Task: estimate the DFT (PBEsol) result for MoPtNi (Imm2, no. 44) (-1% [001] uniaxial strain).
Answer: longest distance from Pt to its first shell of neighbours 2.696 Å and mean transverse strain 0.321 %

Task: estimate the DFT (PBE) result for Ba$_2$AuGaO$_4$ (P4/mmm, no. 123).
Answer: density of states within about 0.2 eV of the Fermi level 0.148 states/eV per atom

Q: What does DFT (r2SCAN) give for Hf$_2$ZrSiO$_8$ (I-4m2, no. 119) (+0.75% (001) biaxial strain)?
A: The hole mass (harmonic mean over directions) is 2.951 m_e, the energy relative to the unstrained cell is 1.347 meV/atom and the mean in-plane stress, positive in tension is 2.781 GPa.

Q: What does r2SCAN+D3(BJ)-ATM give for titanium orthosilicate (F-43m, no. 216)?
A: The lowest optical phonon at the zone centre (negative if imaginary) is -39.25 cm⁻¹.

Task: estimate the TASK result for SnGeC2 (Cm).
Answer: hole mass (harmonic mean over directions) 0.354 m_e

Q: What does DFT (PBEsol) give for TiCrC$_2$ (R-3m, no. 166) (+1.5% (11-20) biaxial strain)?
A: The density of states within about 0.2 eV of the Fermi level is 0.478 states/eV per atom, the mean Fermi velocity is 2.844 10⁵ m/s, the energy relative to the unstrained cell is 7.694 meV/atom and the mean in-plane stress, positive in tension is 9.157 GPa.

Q: What does DFT (PBEsol) give for LiAgS$_2$ (Pnnm, no. 58) (+0.75% [001] uniaxial strain)?
A: The lattice constant a is 6.068 Å, the lattice constant b is 6.633 Å, the lattice constant c is 3.575 Å, the density is 4.130 g/cm³, the mean distance to the nearest neighbour is 2.438 Å and the shortest distance from Ag to its first shell of neighbours is 2.392 Å.

Q: What does DFT (PBE) give for Ba$_2$IrO$_4$ (I4/mmm, no. 139)?
A: The density of states within about 0.2 eV of the Fermi level is 0.562 states/eV per atom.

Q: What does DFT (PBEsol) give for Ga$_3$AlO$_6$ (Cm, no. 8) (-0.8% (001) biaxial strain)?
A: The hole mass (harmonic mean over directions) is 3.304 m_e, the energy relative to the unstrained cell is 1.576 meV/atom and the mean in-plane stress, positive in tension is -2.722 GPa.

Task: estimate the DFT (PBEsol) result for PtPdSi (Amm2, no. 38) (+0.8% (001) biaxial strain).
Answer: lattice constant a 3.582 Å, lattice constant b 11.15 Å, lattice constant c 6.406 Å, density 12.83 g/cm³, mean distance to the nearest neighbour 2.436 Å and shortest distance from Pd to its first shell of neighbours 2.382 Å

Task: estimate the PBE+SOC result for an isolated sheet of NaTa$_2$S$_4$.
Answer: work function 5.7 eV

Q: What does AM05 give for Ti3Nb2Ru5 (P2/m)?
A: The density of states within about 0.2 eV of the Fermi level is 0.716 states/eV per atom.

Q: What does PBE0@PBE give for Ge$_2$SiN$_4$ (R3m, no. 160)?
A: The theoretical smallest direct gap is 3.890 eV.

Q: What does LAK give for Ti$_2$IrPdSi$_4$ (Pm, no. 6) (remark: doubtful: it includes the strain energy of another functional's geometry)?
A: The energy of formation is -0.4 eV/atom.

Q: What does PW91 give for γ′-tetrairon nitride (Pm-3m, no. 221) (spin-polarized, FM)?
A: The density of states within about 0.4 eV of the Fermi level is 1.034 states/eV per atom, the spin polarisation near the Fermi level is -46.35 % and the largest spin moment on one atom is 2.856 μB.
Experimentally, Fe4N (γ', Pm-3m) has an ordered moment of 2.01 μB (for Fe, Fe(II) face-centre site, neutron or hyperfine field).

Task: estimate the DFT (PBEsol) result for InAlN$_2$ (R-3m, no. 166).
Answer: theoretical smallest direct gap 2.292 eV
Experiment gives Al0.5In0.5N (alloy, wurtzite, P63mc) an optical gap of 2.56 eV (film, sputtered on sapphire, degenerate n-type 10^20-10^21 cm-3, Burstein-Moss shifted).

Q: What does GFN1-xTB (tight binding) give for SnGe$_3$ (P3m1, no. 156) (-2.4% [0001] uniaxial strain)?
A: The energy relative to the unstrained cell is 4.519 meV/atom and the uniaxial stress, positive in tension is -2.376 GPa.

Q: What does PBE+U give for Rb2MgZnF6 (P4/mmm) (+1.5% biaxial strain in the (001) plane)?
A: The theoretical band gap is 5.5 eV.

Task: estimate the SevenNet-l3i5+D3(BJ) (machine-learned potential) result for Sc$_2$GaAlS$_6$ (Cm, no. 8) (remark: without LO-TO splitting).
Answer: top optical phonon 405 cm-1

Q: What does DFT (r2SCAN) give for TiMoN$_2$ (P-6m2, no. 187)?
A: The density of states within about 0.2 eV of the Fermi level is 0.293 states/eV per atom and the mean Fermi velocity is 2.216 10⁵ m/s.

Q: What does DFT (PBE) give for TaVN$_2$ (Pmm2, no. 25)?
A: The volume is 10 Å³/atom.

Task: estimate the PBE+D3(BJ) result for wurtzite zinc telluride (P6$_3$mc, no. 186).
Answer: volume 28 Å³/atom
Experiment gives it a volume of 27.59 Å³/atom (diffraction).

Q: What does DFT (r2SCAN) give for TiTaWN$_3$ (Pm, no. 6)?
A: The energy of formation is -1.2 eV/atom.

Task: estimate the vdW-DF2 result for PbZnSSe (P3m1) (-0.75% uniaxial strain along [1-100]) (remark: doubtful: the gap is so narrow that the bands may be inverted).
Answer: mean electron mass 0.12 m_e

Task: estimate the DFT (PBE) result for inverse spinel iron(II,III) oxide.
Answer: energy of formation -1.3 eV/atom
Measurements on it find a formation enthalpy of -1118.4 kJ/mol (magnetite, 298.15 K).

Q: What does DFT-LDA give for InSn$_3$ (Fm-3m, no. 225) (-0.8% [111] uniaxial strain)?
A: The density of states within about 0.2 eV of the Fermi level is 0.557 states/eV per atom.

Task: estimate the PBE0@PBE result for anatase-type zirconia (-1.5% [001] uniaxial strain).
Answer: theoretical smallest direct gap 6.792 eV
Experiment gives unstrained ZrO2 (monoclinic, P21/c) a smallest direct gap of 5.3 eV (electron energy loss spectroscopy).

Task: estimate the DFT (PBEsol) result for potassium tantalate (R3m, no. 160).
Answer: volume 13 Å³/atom
Experiment gives KTaO3 (Pm-3m) a volume of 12.69 Å³/atom (298 K, diffraction).

Q: What does DFT (PBE) give for PtNiSi$_2$ (Pmc2$_1$, no. 26) (+1.5% (100) biaxial strain)?
A: The longest distance from Si to its first shell of neighbours is 2.773 Å and the strain normal to the (100) plane is -1.658 %.

Task: estimate the DFT (PBE) result for an isolated sheet of In$_4$SSe$_3$Te$_2$.
Answer: work function 5.4 eV

Q: What does B3LYP give for Sn5S3Se7 (Cm) (+1.6% biaxial strain in the (010) plane) (remark: doubtful: the k-points may have missed a band edge, or a crossing of bands)?
A: The theoretical band gap is 1.7 eV.

Q: What does r2SCAN+rVV10 give for GePb$_3$C$_4$ (Pmm2, no. 25)?
A: The energy of formation is 1.0 eV/atom.